Calculated properties

Rh [Fm-3m] by PBE -> bulk modulus K 253 GPa [experiment: bulk modulus 264.78 GPa (298 K)]
ordered GaTe0.25Se0.75 [P3m1, #156] by PBE+D3(BJ) -> lowest optical phonon frequency at Γ (imaginary shown as negative) 19.07 1/cm
KLaTi2O6 [P4/mmm] by PBEsol (remark: without LO-TO splitting) -> maximum zone-center phonon frequency (no LO-TO splitting) 736 1/cm
BaPbCl6 [R-3m] by PBEsol -> mean atomic volume 28.1 Å³ per atom
Sn4SSe7 [Pm] by r2SCAN+D3(BJ) -> mean atomic volume 25.9 Å³ per atom
Cd2HgS2Se [P3m1, #156], under biaxial strain of -2.4% in the (0001) plane, other dimensions fixed by Stillinger-Weber (force field) -> strain energy per atom 14.03 meV/atom, average in-plane stress (tensile positive) -3.779 GPa
Al4Ni3 [C2/m, #12], -1.6% [100] uniaxial strain by EAM (force field) -> mean atomic volume 13.8 Å³ per atom
Al3CuFeNi3 [P4mm, #99] by LDA -> formation energy per atom -0.48 eV per atom
AgReO4 [I41/a] by PBEsol -> electron effective mass 0.93 m0
LiScY6 [P-6m2, #187] by PET-MAD-S 1.6 (machine-learned potential) -> G_VRH 15.23 GPa, E_Hill 39.65 GPa, elastic modulus C11 58.63 GPa, elastic modulus C12 27.31 GPa, elastic modulus C13 16.58 GPa, elastic modulus C33 62.15 GPa
strontium pyrotantalate [Fd-3m, #227], at the lattice parameters of Ca2Ta2O7 by revPBE -> mh* (harmonic average over directions) 1.299 m0
AgAl2CuNi2 [Amm2, #38] by PBE -> electronic density of states near the Fermi level (within about 0.2 eV) 0.392 states/eV per atom
Ga2InLuO6 [P-3m1, #164] by SCAN -> mh* (harmonic average over directions) 2.078 m0
Cs5Fe2KO5 [Cm, #8] by r2SCAN -> largest local spin magnetic moment μ_spin 3.500 μB
Al9Co2Eu [P6/mmm, #191] by PBEsol (remark: doubtful) -> electronic density of states near the Fermi level (within about 0.4 eV) 0.459 states/eV per atom, spin polarisation of the electronic states near the Fermi level 52.44 %
Bi2Ga2Te3 [R-3m, #166] by PBE+D3(BJ) -> mean atomic volume 28.0 Å³ per atom
Co3GeSi3W [R3, #146] by PBEsol -> mean atomic volume 12.1 Å³ per atom
beta-niobium subnitride, under biaxial strain of -3.6% in the (0001) plane by PBE (remark: doubtful: the k-mesh, or the interpolation on it, may be too coarse) -> electronic density of states near the Fermi level (within about 0.2 eV) 0.372 states/eV per atom
ordered Sc0.75In0.25N [Pm-3m, #221], at the lattice parameters of Sc3TiN4 by LDA -> lowest optical phonon frequency at Γ (imaginary shown as negative) 164.8 1/cm
HfO4Te [Cmmm, #65] by PBE0@PBE -> calculated Eg 2.95 eV
ordered AlP0.5As0.5 [P-4m2, #115], under +3% shear between [100] and [001] by GLLB-SC -> calculated smallest direct gap 2.361 eV
Pb6SSe3Te2 [P3m1, #156] by HSE03 -> calculated smallest direct gap 0.661 eV
TiMo3Se4Te4 [Pm], -1.2% biaxial strain in the (001) plane by rev-vdW-DF2 -> mean atomic volume 23.0 Å³ per atom
Ca2F12TaY [C222, #21] by PET-MAD-S 1.6 (machine-learned potential) -> lowest optical phonon frequency at Γ (imaginary shown as negative) -41.90 1/cm
Al2As3In [C222, #21] by HSE06@PBE -> calculated Eg 1.82 eV
NiAs-type nickel monotelluride [P6_3/mmc, #194] by PBEsol -> electronic density of states near the Fermi level (within about 0.2 eV) 0.597 states/eV per atom, ⟨vF⟩ 4.909 10⁵ m/s
thallium indium sulfide-III by MACE-MPA-0 (machine-learned potential) -> mean atomic volume 24.7 Å³ per atom [experiment: volume 23.43 Å³/atom (diffraction)]
CuPt-ordered InAlP2 [R3m] by PET-OMat-S (machine-learned potential) -> mean atomic volume 23.5 Å³ per atom
Cu3Ru2 [R-3m, #166] by PBE -> electronic density of states near the Fermi level (within about 0.2 eV) 0.769 states/eV per atom
CdGeO7SiSn [P1, #1], -1.2% [010] uniaxial strain by r2SCAN -> lattice parameter a 4.779 Å, b-axis lattice constant 5.421 Å, c-axis lattice parameter 5.538 Å, ρ_calc 5.381 g/cc, mean NN distance 1.755 Å, shortest O–neighbor distance in the first coordination shell 1.609 Å
AgTa [Cmmm, #65] by RPBE -> formation energy per atom 0.37 eV per atom
KNO3 [R3m], +2% uniaxial strain along [1-100] by PBE -> static dielectric constant ε0 5.1 [experiment: unstrained KNO3 (niter, Pnma): static permittivity 5]